Simulation summary

compound, space group, case, theory, remark, result, measured
Li14Mn2O9, P-3, +1% biaxial strain in the (0001) plane, DFT-r2SCAN, -, "largest spin moment on one atom 3.983 μB; energy relative to the unstrained cell 0.845 meV/atom; mean in-plane stress, positive in tension 1.438 GPa", -
trigonal BaFeRhO6, P312, at 4.5 GPa, r2SCAN-L, doubtful, largest spin moment on one atom 2.012 μB, -
monoclinic GaAl2Se3, C2/m, -, DFT (LDA), doubtful: it includes the strain energy of another functional's geometry, formation energy -0.6 eV per atom, -
rhombohedral Mg6S5Se, R3m, -, PET-OMAD-S (machine-learned potential), -, shear modulus (Hill average) 16.25 GPa; Young's modulus (Hill average) 44.30 GPa; elastic constant C11 77.99 GPa; elastic constant C12 45.75 GPa; elastic constant C13 38.87 GPa; elastic constant C33 82.57 GPa, -
orthorhombic In2B2N3As, Imm2, -, HLE16, -, calculated smallest direct gap 0.274 eV, -
tetragonal HfZrCo2Ni2Zn2, P-4m2, -, DFT (LDA), -, density of states within about 0.2 eV of the Fermi level 0.761 states/eV per atom, -
triclinic C18H12N4, P-1, -, MVS, doubtful, hole mass (harmonic mean over directions) 0.967 m_e, -
tetragonal yttrium orthotantalate, P-4m2, at 10 GPa, SevenNet-0 (machine-learned potential), without LO-TO splitting, highest zone-center phonon frequency 716 cm⁻¹, "YTaO4 (M fergusonite (monoclinic)) at ambient pressure: highest zone-centre phonon = 825 cm⁻¹ (Raman-active modes only, Raman spectroscopy)"
C18H12Br4, P-1, +2.4% biaxial strain in the (001) plane, vdW-DF-cx, -, calculated smallest direct gap 1.577 eV, -
Bi2AlS4I, C2/m, -1% biaxial strain in the (001) plane, SCAN, -, calculated smallest direct gap 1.496 eV, -
trigonal VPt2SSe5, P3m1, -, RPA@PBEsol, doubtful: it includes the strain energy of another functional's geometry, formation energy -0.5 eV per atom, -
Ba2Pb2As2O, I4/mmm, on the lattice of Ba2Ca2As2O, DFT-r2SCAN, -, density of states within about 0.2 eV of the Fermi level 0.100 states/eV per atom, -
tetragonal Pd8SeS, P-4, "ε_[100] = -0.8%, uniaxial", DFT-r2SCAN, -, volume 15 Å³ per atom, -
C20H16, P-1, at 4.5 GPa, TPSS, doubtful, hole mass (harmonic mean over directions) 2.236 m_e, -
monoclinic NaScAs2O7, C2, "biaxial ε∥ = +1%, (001) plane", PBE0-1/3, -, calculated band gap 7.4 eV, -
monoclinic vanadium(IV) telluride, -, "biaxial ε∥ = +2%, (010) plane", vdW-DF-cx, -, calculated band gap 0.0 eV, -
rhombohedral CaZn2Ga, R-3m, -, DFT-HSE06, without LO-TO splitting, highest zone-center phonon frequency 205 cm⁻¹, -
tetragonal SrCu2SiS4, P-42c, -, DFT-r2SCAN, -, formation energy -0.9 eV per atom, -
tetragonal Ru2CoPt4Cu, P4/mmm, "biaxial ε∥ = -0.5%, (001) plane", DFT-PBEsol, -, net magnetic moment 0.5 μB per atom, -
UAsTe, P4/nmm, -, DFT-r2SCAN, -, calculated band gap 0.0 eV, "UAsTe (UGeTe type, I4/mmm): band gap = 0 eV (metallic, no gap)"
NbZrN2, P-6m2, on the lattice of HfZrN2, DFT-r2SCAN, -, mean distance to the nearest neighbour 2.265 Å; mean distance from the Nb site to its 6 nearest neighbours 2.250 Å, -
TaTiSi, P4/nmm, on the lattice of ZrTiSi, DFT-HSE06, -, calculated band gap 0.0 eV, -
tetragonal V5Te4, I4/m, -, GAM, -, net magnetic moment 0.1 μB per atom, -
B2 NiTi, Pm-3m, at 8 GPa, DFT-r2SCAN, -, density of states within about 0.2 eV of the Fermi level 1.216 states/eV per atom; mean Fermi velocity 3.745 10⁵ m/s, -
NbMo3, Immm, -, HSE03, -, density of states within about 0.2 eV of the Fermi level 0.411 states/eV per atom, -
Li2SnGeTe4, Cm, -, SCAN+rVV10, -, mean electron effective mass 0.42 electron masses, -
monoclinic In3AlP2Sb2, Pm, -, DFT-r2SCAN, -, formation energy -0.3 eV per atom, -
trigonal TiSn2NbSe8, P3m1, -, r2SCAN+D3(BJ), -, volume 24 Å³ per atom, -
trigonal TiVCSi, P-3m1, "ε_[0001] = -1.6%, uniaxial", HSE12s, -, "density of states within about 0.2 eV of the Fermi level 0.317 states/eV per atom; energy relative to the unstrained cell 2.914 meV/atom; uniaxial stress, positive in tension -4.847 GPa", -
Cr5Al2CN2, R-3m, no spin, DFT-r2SCAN, -, calculated band gap 0.0 eV, -
Cu2HgGeSe3Te, Cm, "+3.6% uniaxial strain along [010], other dimensions held", DFT-r2SCAN, -, "density of states within about 0.2 eV of the Fermi level 0.080 states/eV per atom; energy relative to the unstrained cell 8.649 meV/atom; uniaxial stress, positive in tension 3.175 GPa", -
rhombohedral lead(II) carbonate, R32, -, CHGNet 0.3.0 (machine-learned potential), -, volume 16 Å³ per atom, PbCO3 (Pnma): volume = 13.50 Å³/atom (diffraction)